With revTPSS, we obtain for modified-fluorite O$_2$Ru an aggregate shear modulus of 152 GPa, an aggregate Young's modulus of 390 GPa, a ν$_{iso}$ of 0.285, a C11 of 482 GPa, a C12 of 212 GPa and a C13 of 212 GPa. Calculations on B2 GaNi with r2SCAN+D3 yield a volume per atom of 12 Å^3/atom. Experiment gives it a volume of 12.09 Å³/atom (diffraction). Calculations on 3C-CSi with r2SCAN+D3 yield a bulk modulus K of 231 GPa. In the lab, it shows a bulk modulus of 218 GPa (3C, XRD). Calculations on iseite (Mn$_2$Mo$_3$O$_8$) (on the r2SCAN+U structure) with PBEsol with its own U and V yield a spin contribution to the Mn magnetic moment of 4.20 Bohr magnetons. Experimentally, it has an ordered moment of 4.3 μB (for Mn, 4.2 K, neutron powder diffraction). Calculations on B1 HoN with PBE0 yield a volume per atom of 14 Å^3/atom. In experiments on it, the volume is 14.47 Å³/atom (diffraction). With DFT-PBEsol, we obtain for orthorhombic AlGdO$_3$ (remark: in its own antiferromagnetic order) a total magnetic moment per atom of 0.0 μ_B/atom. Calculations on S$_4$TaTl$_3$ [I-43m, no. 217] with LAK yield a ΔE$_f$ of -0.9 eV atom⁻¹. Calculations on Cu2CoSnS4 [I-42m] with PBE+D3 (remark: D3 may have made this false; without LO-TO splitting) yield a maximum zone-center phonon frequency (no LO-TO splitting) of 338 1/cm. Calculations on Heusler Pd$_2$SnTi with DFT (LDA) yield a ΔE$_f$ of -0.6 eV atom⁻¹. Calculations on BrSSb [Pnma, no. 62] (on the r2SCAN+rVV10 structure) with QSGW yield a theoretical E$_g$ (direct) of 3.18 eV. When BrSSb (Pnma) is measured, the band gap is 2.22 eV. Calculations on WAl4 [Cm] with PET-OMATPES (a learned potential that was trained on r2SCAN), at its own relaxed structure and not DFT's yield a volume per atom of 16 Å^3/atom. With PBE+D3, we obtain for HoPt3 [Pm-3m] a lattice parameter along the a axis of 4.059 Å. Experimentally, it has a = 4.058 Å (diffraction). Calculations on CrBr3 [R-3] with RPBE (remark: it relaxed far from the starting structure; the highest of several in any direction) yield a LO(Γ) frequency of 283 1/cm. With BLYP, we obtain for Ag$_3$Ba$_4$Ge$_{20}$ [Pm-3n, no. 223] a volume per atom of 27 Å^3/atom. As measured, it has a volume of 23.59 Å³/atom (diffraction). Calculations on I$_2$Mo [Cmce, no. 64] with PET-OMat (a learned potential that was trained on PBE), at its own relaxed structure and not DFT's yield a ΔE$_f$ of -0.4 eV atom⁻¹. In the lab, it shows a formation enthalpy of -105 kJ/mol. Calculations on Bi2Mo3O12 [P21/c] with r2SCAN+rVV10 yield a volume per atom of 14 Å^3/atom. When Bi2Mo3O12 (P21/c) is measured, the volume is 13.99 Å³/atom (diffraction). Calculations on InNaSe$_2$ [R-3m, no. 166] with r2SCAN+D4 yield a lattice parameter along the a axis of 3.984 Å and a c-axis lattice parameter of 20.749 Å. When it is measured, a = 3.972, c = 20.89 Å (powder, X-ray diffraction). Calculations on rhombohedral B$_4$C with vdW-DF3-opt2 yield a C33 of 523 GPa, a C44 of 142 GPa and a C66 of 191 GPa. With revPBE+D3, we obtain for B1 FK a static dielectric constant ε$_0$ of 6. Measurements on it find a static permittivity of 5.5 (table mostly at 300 K). With PBE+D3, we obtain for LaAu2Ge2 [I4/mmm] a volume per atom of 21 Å^3/atom. Calculations on half-Heusler DyNiSb with vdW-DF-cx yield a volume per atom of 21 Å^3/atom. Measurements on it find a volume of 20.92 Å³/atom (diffraction). With vdW-DF3-opt2, we obtain for filled skutterudite Fe$_4$P$_{12}$Pr a lattice parameter along the a axis of 7.800 Å. Experimentally, Fe4P12Pr (Im-3) has a = 7.815 Å (X-ray diffraction). With DFT (r2SCAN), we obtain for Bi$_4$GeTe$_7$ [P-3m1, no. 164] a ΔE$_f$ of -0.2 eV atom⁻¹. Experiment gives it a formation enthalpy of -191 kJ/mol (quantitative DTA). With AM05, we obtain for CuFeSe$_2$ [P-42m, no. 111] a ΔE$_f$ of -0.2 eV atom⁻¹. Calculations on Ba$_6$Ge$_{25}$ [P4$_1$32, no. 213] with DFT-PBE yield a volume per atom of 26 Å^3/atom. With MS2, we obtain for corundum-type O$_3$V$_2$ [R-3c, no. 167] a volume per atom of 10 Å^3/atom. Experiment gives it a volume of 9.88 Å³/atom (diffraction). With r2SCAN0, we obtain for rock-salt KCl [Fm-3m] a theoretical VBM–CBM gap of 7.6 eV. In experiments on it, the band gap is 8.7 eV (rock salt, mostly low-temperature values). Calculations on red bronze KMo3O9 [C2/m] with BEEF-vdW yield a lattice parameter along the a axis of 15.368 Å, a lattice constant b of 7.687 Å, a c-axis lattice parameter of 6.521 Å and an interaxial angle β of 93.15 deg. Calculations on chalcopyrite AgGaSe$_2$ [I-42d, no. 122] with DFT (r2SCAN) yield a C33 of 66.8 GPa, a C44 of 20.9 GPa and a C66 of 27.3 GPa. Experiment gives it a C33 of 70.7 GPa (inelastic neutron scattering), a C44 of 21.2 GPa (inelastic neutron scattering) and a C66 of 24.7 GPa (inelastic neutron scattering). With MS2, we obtain for Ag$_5$S$_4$Sb [Cmc2$_1$, no. 36] (remark: it relaxed far from the starting structure) a volume per atom of 20 Å^3/atom. Measurements on it find a volume of 20.80 Å³/atom (diffraction). With MS2, we obtain for α-BeH2 [Ibam] an aggregate shear modulus of 26.7 GPa, an aggregate Young's modulus of 59.9 GPa, a ν$_{iso}$ of 0.122, a C11 of 49.4 GPa, a C12 of 0.7 GPa and a C13 of 2.1 GPa. Calculations on K2Zn(CN)4 [Fd-3m] with B3LYP yield a ΔE$_f$ of -0.3 eV atom⁻¹. In the lab, it shows a formation enthalpy of -100 kJ/mol (298 K).